olivine-type GeMgMnO4
functional: r²SCAN
magnetic moment per atom: 0.00 μB per atom

monoclinic ordered Sn0.5Ge0.5O2 (P2/c), -1% equibiaxial strain in (001)
functional: GGA-PBE
mean atomic volume: 10.8 Å³ per atom

tetragonal cadmium tin oxide (CdSnO2) (P4/nmm), at p = 1 GPa
functional: optB88-vdW
hole effective mass (harmonic mean over directions): 0.851 m_e

ordered MoTaSe1.5Te2.5, atomically thin sheet, at the lattice parameters of Mo2V2Se3Te5
functional: PBE+D3(BJ)
DOS near EF (about ±0.2 eV): 0.433 states/eV per atom

1T-TiTe2 (P-3m1), +2.4% uniaxial strain along [1-100]
functional: PBE+D3(BJ)
DOS near EF (about ±0.2 eV): 0.476 states/eV per atom
mean Fermi velocity ⟨vF⟩: 4.383 10⁵ m/s
strain energy per atom: 3.261 meV per atom
uniaxial stress σ (positive in tension): 1.741 GPa

tetragonal GeMgO3 (I4/mcm), at p = 7.5 GPa
functional: GGA-PBE
volumetric strain: -3.743 %

thiospinel CuS4Ti2, -1% equibiaxial strain in (001)
functional: r²SCAN
crystallographic density Dx: 3.881 g/cm^3
average nearest-neighbour interatomic distance: 2.291 Å
minimum first-shell distance around Cu: 2.232 Å
distance from Cu to its farthest first-shell neighbor: 2.232 Å
out-of-plane strain normal to (001): 1.049 %

1T-Se2Ta
functional: LDA
lowest zone-centre optic mode frequency (negative when imaginary): 154.8 cm⁻¹

monoclinic In6Sn intermetallic (C2/m), +1.5% equibiaxial strain in (001)
functional: MACE-MPA-0 (machine-learned potential)
remark: doubtful: it relaxed to a cell whose proportions differ from the given one's by over 8%
strain energy per atom: 0.763 meV per atom
avg. in-plane stress (+ = tension): 0.361 GPa

trigonal indium gallium nitride (In5GaN6) (P31m)
functional: GGA-PBEsol
Hill-averaged shear modulus GH: 59.90 GPa
VRH-averaged elastic modulus E: 157.6 GPa
elastic stiffness coefficient c11: 229.4 GPa
elastic stiffness coefficient c12: 110.0 GPa
elastic stiffness coefficient c13: 90.92 GPa
elastic stiffness coefficient c33: 242.3 GPa

w-BN (P63mc)
functional: GGA-PBE
ΘD (elastic): 1894 K
expt.: Debye temperature = 1460 K (w-BN (wurtzite))

L12 FePd3 (Pm-3m)
functional: GGA-PBE
magnetic moment per atom: 1.09 μB per atom
expt.: saturation moment per atom = 1.09 μB (experimental moment per formula unit)

tetragonal tantalum germanide (Ta5Ge3) (I4/mcm), -1% equibiaxial strain in (001)
functional: r²SCAN
out-of-plane strain normal to (001): 0.830 %

trigonal ordered ReS1.5Te0.5 (P3m1)
functional: PBE+D3(BJ)
magnetic moment per atom: 0.09 μB per atom

HgS (P63/mmc)
functional: r²SCAN+D4
remark: doubtful: it includes the strain energy of another functional's geometry
total energy with respect to the P3221 structure: 241.3 meV per atom

YCuAl (P-62m)
functional: LDA
calculated band gap: 0.00 eV

Mo2SSe3 (P3m1), -1% biaxial strain in the (0001) plane
functional: GW (G0W0 from PBE)
calculated band gap: 1.25 eV

zinc blende AlSb
functional: LDA
mean atomic volume: 28.8 Å³ per atom
expt.: volume = 28.86 Å³/atom (diffraction)

monoclinic Cl3Si (C2/m), under +6.75% shear between [010] and [100]
functional: r²SCAN+D3(BJ)
strain energy per atom: 2.592 meV per atom
shear stress σs: 0.434 GPa

K5AgS3 (P-62m), +0.5% biaxial strain in the (0001) plane
functional: GGA-PBE
remark: doubtful
hole effective mass (harmonic mean over directions): 4.585 m_e

tetragonal titanium tungsten oxide (TiWO5) (I4mm)
functional: GGA-PBEsol
unit-cell edge length a: 5.121 Å
cell length c: 9.226 Å
crystallographic density Dx: 4.278 g/cm^3
average nearest-neighbour interatomic distance: 1.843 Å

ScGaN2 (P3m1)
functional: LDA
hole effective mass (harmonic mean over directions): 2.533 m_e

BiSbTe3, atomically thin sheet, biaxial in-plane strain ε = -0.5%
functional: PBE0@PBE
remark: doubtful
CBM depth below vacuum: 3.74 eV

hexagonal ordered W0.5Mo0.5Se2 (P-6m2), -1.6% equibiaxial strain in (0001)
functional: PBE+D3(BJ)
lowest zone-centre optic mode frequency (negative when imaginary): 29.83 cm⁻¹
mean high-frequency relative permittivity: 13.72
directionally averaged long-wavelength refractive index: 3.704

orthorhombic yttrium scandium indium nitride (YScIn2N4) (Pmm2), +1.6% uniaxial deformation along [100]
functional: mBJ
CBM effective mass: 0.26 m_e

CaCo3Sn4O12 (Im-3)
functional: r²SCAN
maximum site-projected spin moment: 2.650 μ_B

3R-S2W (R3m), -2.4% equibiaxial strain in (0001)
functional: vdW-DF-C09
mean atomic volume: 16.8 Å³ per atom
expt.: unstrained S2W (R3m): volume = 17.74 Å³/atom (diffraction)

monoclinic ordered Hf0.25Zr0.25Ti0.5Se2 (Pm)
functional: PBE0
remark: doubtful: the step to a band edge, which was taken from another method's bands, may not hold here
calculated band gap: 1.55 eV

GeScGaTe4 (I-4m2)
functional: GGA-PBE
crystallographic density Dx: 5.680 g/cm^3
average nearest-neighbour interatomic distance: 2.916 Å
unit-cell edge length a: 5.832 Å
cell length c: 11.99 Å
average Ga-site bond length (6 nearest neighbors): 2.951 Å

CsKNO8I (I-4m2), +1.2% uniaxial strain along [110]
functional: GGA-PBE
mean atomic volume: 19.6 Å³ per atom

orthorhombic ordered InP0.8As0.2 (Imm2)
functional: PBE0
calculated smallest valence-to-conduction band gap at the same k-point: 1.545 eV

rhombohedral C4Si3Ti (R3m)
functional: PET-OMAD-S+D3(BJ) (machine-learned potential)
mean atomic volume: 10.8 Å³ per atom